Calculations on Ge2In2STe4 (Cm) (at 2 GPa) with DFT (PBEsol) yield a calculated band-gap energy of 0.00 eV.
Calculations on PbGe (F-43m) (+2.25% biaxial strain in the (110) plane, other dimensions held) with DFT (PBE) yield a calculated band-gap energy of 0.00 eV.
Calculations on magnesium germanium nitride (P3m1) (ε_[0001] = +1.6%, uniaxial) with DFT (PBE) (remark: doubtful: the gap is so narrow that the bands may be crossed or inverted) yield a calculated band-gap energy of 0.04 eV. When MgGeN2 (Pna21) is measured, the band gap is 4.28 eV (film, optical transmittance).
With PW91, we obtain for CrNbN2 (P4/mmm) a calculated band-gap energy of 0.00 eV.
With DFT (PBE), we obtain for YNbNiZn (Pm) a calculated band-gap energy of 0.00 eV.
With PBE+D3(BJ), we obtain for CsAgF3 perovskite (I4/mcm) (+4.5% biaxial strain in the (001) plane) a calculated band-gap energy of 0.00 eV.
Calculations on PbZnS2 (P3m1) (on the lattice of PbCdS2) with hybrid DFT (HSE06) yield a calculated band-gap energy of 1.84 eV.
Calculations on SrZrO3 (Amm2) with DFT (PBE) yield a calculated band-gap energy of 3.43 eV.
Calculations on cinnabar (mercury sulfide) with hybrid DFT (HSE06) yield a calculated band-gap energy of 1.82 eV. In the lab, it shows a band gap of 2.0 eV (red form).
Calculations on CaZnO2 (P3m1) with GW (G0W0 from PBEsol) yield a calculated band-gap energy of 3.18 eV.
Calculations on sodium peroxide (Immm) (-2.4% biaxial strain parallel to (010)) with HSE06@PBE yield a calculated band-gap energy of 3.81 eV.
Calculations on CuIn2SnO6 (P-6m2) (at 5 GPa) with DFT (LDA) yield a calculated band-gap energy of 0.00 eV.
Calculations on a freestanding sheet of ordered ZrS1.5Se0.5 with r²SCAN+rVV10 yield a calculated band-gap energy of 1.21 eV.
With GW (G0W0 from PBE), we obtain for ordered In0.5Ga0.5N (Cm) a calculated band-gap energy of 1.06 eV. In experiments on In0.5Ga0.5N (alloy, wurtzite, P63mc), the band gap is 1.75 eV (film, 295 K, optical absorption).
Calculations on a freestanding sheet of GeSb2STe3 (+3% in-plane uniaxial strain perpendicular to the shortest lattice vector, other dimensions fixed) with HSE03 yield a calculated band-gap energy of 0.44 eV.
Calculations on CsCu2Br3 (Cmcm) (-2.4% biaxial strain parallel to (001)) with DFT (PBE) yield a calculated band-gap energy of 1.70 eV. In the lab, unstrained CsCu2Br3 (Cmcm) shows an optical gap of 3.89 eV (powder, photoluminescence excitation peak at room temperature).
Calculations on Pb2TiSnO6 (Fm-3m) (ε_[110] = -2%, uniaxial) with DFT (LDA) yield a calculated band-gap energy of 2.32 eV.
With vdW-DF, we obtain for ordered W0.5Mo0.5S2 (P-6m2) (+1.2% biaxial strain parallel to (0001)) a calculated band-gap energy of 0.66 eV. In the lab, unstrained W0.5Mo0.5S2 (alloy, P63/mmc) shows a band gap of 1.4 eV (photoluminescence at ambient conditions).
Calculations on SiCO4 (Cmmm) (at 3 GPa) with HSE06@PBE yield a calculated band-gap energy of 4.32 eV.
Calculations on Na2Li2TeSe3 (P3m1) with hybrid DFT (HSE06) yield a calculated band-gap energy of 0.89 eV.
Calculations on GeBi3SbTe7 (P3m1) with HSE03 (remark: doubtful: the step to a band edge, which was taken from another method's bands, may not hold here) yield a calculated band-gap energy of 0.51 eV.
Calculations on low cristobalite (silica) (pressure: 10 GPa) with DFT (PBEsol) yield a calculated band-gap energy of 5.72 eV. When SiO2 (quartz, P3121) at ambient pressure is measured, the band gap is 9.0 eV (approximate).
Calculations on LaAgOTe (P3m1) with DFT (r2SCAN) yield a calculated band-gap energy of 0.00 eV.
Calculations on SiGe (R-3m) with LAK yield a calculated band-gap energy of 0.95 eV. Experimentally, Si0.5Ge0.5 (alloy, amorphous) has an optical gap of 1.45 eV (film, hydrogenated a-Si,Ge:H, about 50 at.% Ge, glow discharge, Tauc plot).
With hybrid DFT (HSE06), we obtain for KNa2LiO2 (I4mm) a calculated band-gap energy of 3.02 eV.
Calculations on InGaZnO4 (R3m) (+2.4% biaxial strain in the (0001) plane) with DFT (PBE) yield a calculated band-gap energy of 1.04 eV. In the lab, unstrained InGaZnO4 (phase not stated) shows a band gap of 3.4 eV.
Calculations on Au2P3 (C2/m) (pressure: 1.5 GPa) with PW91 yield a calculated band-gap energy of 0.00 eV.
Calculations on germanium disulfide (P42/nmc) with hybrid DFT (HSE06) yield a calculated band-gap energy of 2.24 eV. In experiments on GeS2 (phase not stated), the band gap is 3.4 eV.
With DFT (PBE), we obtain for fluorite-type SrCl2 (Fm-3m) a calculated band-gap energy of 5.24 eV. In the lab, it shows a band gap of 7.5 eV (Cl K and L2).
With DFT (PBE), we obtain for Zn2Ga3AlO8 (R-3m) a calculated band-gap energy of 2.86 eV.
Calculations on antiperovskite Cr3GaN (+2% biaxial strain parallel to (001)) with SCAN yield a calculated band-gap energy of 0.00 eV.
Calculations on ordered GaSe0.5S0.5 (P-3m1) with HSE06@PBE yield a calculated band-gap energy of 1.99 eV.